ZrTi3N4 in C2/m, -1.5% uniaxial strain along [001] by WC -> calculated band-gap energy 0.00 eV
MgZn2O3 in P3m1, P3m1 order with 33% unlike pairs by HSE06@PBE -> calculated band-gap energy 3.09 eV [experiment: MgZn2O3 (alloy, P63mc): band gap 3.99 eV (film, optical transmission)]